Formula & Space group & System & Theory & Remark & Result & experiment \\
\hline
Al$_{3}$B$_{5}$P$_{5}$As$_{3}$ & #156 & Ti at the Al position (site 2 of 3), on 1 of 9 sublattice sites & DFT-r2SCAN & - & cell parameter a 3.456 Å; lattice parameter c 24.01 Å; average bond length at the dopant site (4 nearest neighbors) 2.344 Å; relative change in volume per atom -0.409 % & - \\
Ba2RhNi & R3m & - & DFT-r2SCAN & - & cell parameter a 4.289 Å; lattice parameter c 25.68 Å; density ρ 5.312 g/cc; mean nearest-neighbour distance 2.842 Å; minimum nearest-neighbour distance 2.477 Å & - \\
Ti$_{2}$TlC MAX phase & - & - & DFT-r2SCAN & - & cell parameter a 3.164 Å; lattice parameter c 14.12 Å & a = 3.15, c = 13.98 Å (MAX phase) \\
MnNiF6 & R-3 & Sn substituting for Mn, 1 in 4 & DFT-r2SCAN & - & cell parameter a 4.946 Å; lattice parameter c 13.34 Å; average bond length at the dopant site (6 nearest neighbors) 1.964 Å; relative change in volume per atom 3.186 % & - \\
ZrTaMo$_{2}$S$_{8}$ & #187 & As at the S position (site 1 of 4), on 1 of 32 sublattice sites & r²SCAN+D3(BJ) & - & cell parameter a 3.292 Å; lattice parameter c 24.72 Å; average bond length at the dopant site (3 nearest neighbors) 2.748 Å; relative change in volume per atom 0.050 % & - \\
Fe$_{2}$NiAl$_{3}$ & #123 & Zn at the Al position (next to 6 Al, 4 Fe and 4 Ni), on 1 of 12 sublattice sites & DFT-PBEsol & - & cell parameter a 2.861 Å; lattice parameter c 8.455 Å; average bond length at the dopant site (14 nearest neighbors) 2.636 Å; relative change in volume per atom 0.019 % & - \\
MnRu$_{2}$As & #225 & Fe at the Ru position, on 1 of 16 sublattice sites & DFT-PBEsol & - & cell parameter a 5.941 Å; average bond length at the dopant site (8 nearest neighbors) 2.510 Å; relative change in volume per atom -0.865 % & - \\
trirutile MgBi$_{2}$O$_{6}$ & - & Pb at the Bi position, Pb doping level: 6.25% & DFT-r2SCAN & - & cell parameter a 4.850 Å; lattice parameter c 9.768 Å; average bond length at the dopant site (6 nearest neighbors) 2.161 Å; relative change in volume per atom 0.358 % & - \\
Ga5AlAs4Sb2 & P3m1 & Te substituting for Sb (next to 4 Ga), 1 in 8 & DFT-r2SCAN & - & cell parameter a 4.122 Å; lattice parameter c 20.36 Å; average bond length at the dopant site (4 nearest neighbors) 2.717 Å; relative change in volume per atom 0.768 % & - \\
2H-TaSe2 & P63/mmc & Al substituting for Ta, 1 in 8 & r²SCAN+D3(BJ) & - & cell parameter a 3.460 Å; lattice parameter c 12.99 Å; average bond length at the dopant site (6 nearest neighbors) 2.597 Å; relative change in volume per atom 0.809 % & - \\
Rb2CaCdF6 & Fm-3m & Hg substituting for Cd, 1 in 4 & DFT-r2SCAN & - & cell parameter a 8.896 Å; average bond length at the dopant site (6 nearest neighbors) 2.263 Å; relative change in volume per atom 1.104 % & - \\
Y$_{2}$Pd$_{3}$RhGe$_{4}$ & #21 & Ni at the Pd position (4-fold site), on 1 of 9 sublattice sites & DFT-r2SCAN & - & cell parameter a 5.839 Å; length of lattice vector b 5.847 Å; lattice parameter c 10.47 Å; average bond length at the dopant site (4 nearest neighbors) 2.371 Å; relative change in volume per atom -0.700 % & - \\
Cd$_{2}$HgS$_{2}$Se & #44 & - & DFT-HSE06 & - & cell parameter a 4.235 Å; length of lattice vector b 4.234 Å; lattice parameter c 17.91 Å; density ρ 5.877 g/cc; mean nearest-neighbour distance 2.575 Å; minimum nearest-neighbour distance 2.555 Å & - \\
Ba$_{2}$OTe & #129 & - & DFT-r2SCAN & - & cell parameter a 5.070 Å; lattice parameter c 10.06 Å & a = 5.034, c = 9.944 Å (200 K, diffraction) \\
ordered Sr$_{0.5}$Ca$_{0.5}$Ge$_{2}$O$_{5}$ & #1 & - & DFT-PBEsol & doubtful & cell parameter a 5.542 Å; length of lattice vector b 5.559 Å; mean nearest-neighbour (NN) distance of calcium for a coordination number of 8 2.504 Å & - \\
Ti$_{3}$TaNb & #12 & - & DFT-r2SCAN & - & cell parameter a 16.76 Å; length of lattice vector b 3.346 Å; lattice parameter c 6.466 Å; density ρ 7.894 g/cc; mean nearest-neighbour distance 2.789 Å; lattice angle β of the conventional cell 104.4 deg & - \\
Ag$_{2}$CuAsSe$_{4}$ & #82 & P at the As position, on 1 of 5 sublattice sites & DFT-r2SCAN & - & cell parameter a 5.967 Å; lattice parameter c 10.85 Å; average bond length at the dopant site (4 nearest neighbors) 2.259 Å; relative change in volume per atom -0.844 % & - \\
diiron trioxide & #167 & Al at the Fe position, on 1 of 16 sublattice sites & DFT-r2SCAN & - & cell parameter a 4.912 Å; lattice parameter c 13.41 Å; average bond length at the dopant site (6 nearest neighbors) 1.922 Å; relative change in volume per atom 8.069 % & - \\
1T-titanium(IV) telluride & - & Ge at the Ti position, Ge doping level: 25% & r²SCAN+rVV10 & - & cell parameter a 3.887 Å; lattice parameter c 6.417 Å; average bond length at the dopant site (6 nearest neighbors) 2.827 Å; relative change in volume per atom 2.691 % & - \\
Ir$_{3}$RhCo$_{4}$ & #160 & - & DFT-r2SCAN & - & cell parameter a 2.650 Å; lattice parameter c 50.41 Å; density ρ 14.87 g/cc; mean nearest-neighbour distance 2.552 Å; minimum nearest-neighbour distance 2.478 Å & - \\
Ba$_{4}$O$_{3}$ & #166 & K at the Ba position (3-fold site), on 1 of 16 sublattice sites & DFT-r2SCAN & - & cell parameter a 3.940 Å; lattice parameter c 40.99 Å; average bond length at the dopant site (3 nearest neighbors) 2.841 Å; relative change in volume per atom 0.050 % & - \\
Sc$_{5}$Si$_{6}$ & #10 & Mg at the Sc position (site 2 of 3), on 1 of 20 sublattice sites & DFT-r2SCAN & - & cell parameter a 3.699 Å; length of lattice vector b 3.941 Å; lattice parameter c 13.54 Å; average bond length at the dopant site (7 nearest neighbors) 2.814 Å; relative change in volume per atom 0.047 % & - \\
CaRh$_{6}$Ge$_{3}$Sb & #187 & Sn at the Ge position, on 1 of 9 sublattice sites & DFT-r2SCAN & - & cell parameter a 7.344 Å; lattice parameter c 3.857 Å; average bond length at the dopant site (6 nearest neighbors) 2.634 Å; relative change in volume per atom 1.428 % & - \\
InGaN2 & Amm2 & - & DFT-r2SCAN & - & cell parameter a 3.340 Å; length of lattice vector b 13.47 Å; lattice parameter c 9.484 Å & - \\